First-principles data

[r2SCAN] rock-salt ZnS [#225], (001) in-plane biaxial strain of -0.8%: volume = 16.1 Å³ per atom; vs measured: unstrained ZnS (10-layer polytype, P63mc): volume 19.76 Å³/atom (diffraction)
[PET-OMat-S (machine-learned potential)] Fe₂Pt₂Ni₇ [#12]: formation energy = -0.07 eV per atom
[LDA] Sc5RhZn4 [P4/mmm] (remark: doubtful: it includes the strain energy of another functional's geometry): formation energy = -0.50 eV per atom
[GLLB-SC] PbS [#186], +2% biaxial strain in (0001), no Poisson relaxation: electron effective mass = 0.28 electron masses; vs measured: PbS (Fm-3m): electron mass 0.16 m_e (300 K, n-type, 1-17e17 cm-3, apparent Faraday mass assuming spherical energy surfaces, Faraday rotation)
[rev-vdW-DF2] PtNb2Se6 [C2/m], -0.8% biaxial strain in the (010) plane: volume = 21.7 Å³ per atom
[LDA+U] C₁₈H₁₉F₂FeN₆O₃S₂ [#9]: largest spin moment on one atom = 4.152 μB
[r2SCAN] La₂CuAu₃Sn₄ [#115]: lattice constant a = 4.593 Å, lattice constant c = 11.31 Å, density = 9.795 g/cm³, mean distance to the nearest neighbour = 2.852 Å, shortest distance from Sn to its first shell of neighbours = 2.650 Å, longest distance from Sn to its first shell of neighbours = 2.803 Å
[PBEsol] Ca₃In₂O₆ [#139]: median energy of the optical transitions = 6.878 eV
[SevenNet-l3i5 (machine-learned potential)] CuAlOTe [#129] (remark: without LO-TO splitting): highest zone-center phonon = 547 cm⁻¹
[r2SCAN] Ca4Cu3Zn [Pmm2]: formation energy = -0.14 eV per atom
[PBEsol] Hg₄Zn₃Se₂Te₅ [#160], +4.5% [11̄00]/[0001] shear strain: energy relative to the unstrained cell = 2.984 meV/atom, shear stress = 0.707 GPa
[r²SCAN+D3(BJ)] C14H4S12 [P21], -2.4% uniaxial strain along [100]: energy relative to the unstrained cell = 0.685 meV/atom, uniaxial stress, positive in tension = -0.616 GPa